At the DFT-PBEsol level, rutile VO$_{2}$ (space group P4$_{2}$/mnm, no. 136) (remark: doubtful: it includes the strain energy of another functional's geometry) shows an E$_{f}$ of -2.44 eV atom⁻¹. In experiments on it, the formation enthalpy is -713 kJ/mol (tetragonal).
At the MACE-MPA-0 (machine-learned potential) level, fcc Fe (remark: not the ground state) shows a B$_{0}$ of 63 GPa. Measurements on it find a bulk modulus of 127 GPa (fcc, zero-pressure term of linear pressure fit, synchrotron X-ray diffraction).
At the bond-order (force field) level, ZnCd$_{2}$Te$_{3}$ (space group I$\bar{4}$m2, no. 119) (-3% axial strain along [001] at fixed cross-section) (remark: without LO-TO splitting) shows a highest phonon wavenumber at q = 0 (without LO–TO splitting) of 242 1/cm.
At the PET-OMAD-S (machine-learned potential) level, SrSi2 (space group P-3m1) shows a B$_{0}$ of 55 GPa. Experimentally, SrSi2 (SrSi2 type, P4332) has a bulk modulus of 50.3 GPa.
At the DFT-PBEsol level, CoAgAl2 (space group P4/mmm) (spins alternating (001) planes) shows a magnetic moment per atom of 0.00 μB per atom.
According to DFT-PBE, eta2-CuAl (space group C2/m, no. 12) (+2.4% biaxial strain parallel to (100)) has an average volume per atom of 14.6 Å^3/atom. When unstrained CuAl (C2/m) is measured, the volume is 14.03 Å³/atom (diffraction).
According to MACE-MPA-0 (machine-learned potential), Al$_{3}$ScZn$_{2}$O$_{8}$ (space group Cm, no. 8) (remark: without LO-TO splitting) has a highest phonon wavenumber at q = 0 (without LO–TO splitting) of 848 1/cm.
At the RPBE level, KNaTa2O6 (space group P4/mmm) (remark: doubtful) shows an electron band mass of 0.41 m_0.
At the DFT-PBE level, Ni$_{3}$Cr$_{3}$Ta$_{6}$C$_{2}$ (space group Imm2, no. 44) shows an average volume per atom of 13.3 Å^3/atom.
According to PBE+D3(BJ), zinc-blende GaAs (space group F-43m) (+3% biaxial strain in the (001) plane) has a lowest optical phonon frequency at Γ (imaginary shown as negative) of 264.0 1/cm.
According to HSE06@PBE, ZnSiN$_{2}$ (space group P3m1, no. 156) has a calculated band gap of 2.23 eV.
According to HSE06@PBE, AlGaTe$_{3}$ (space group Cm, no. 8) has a calculated band gap of 0.65 eV.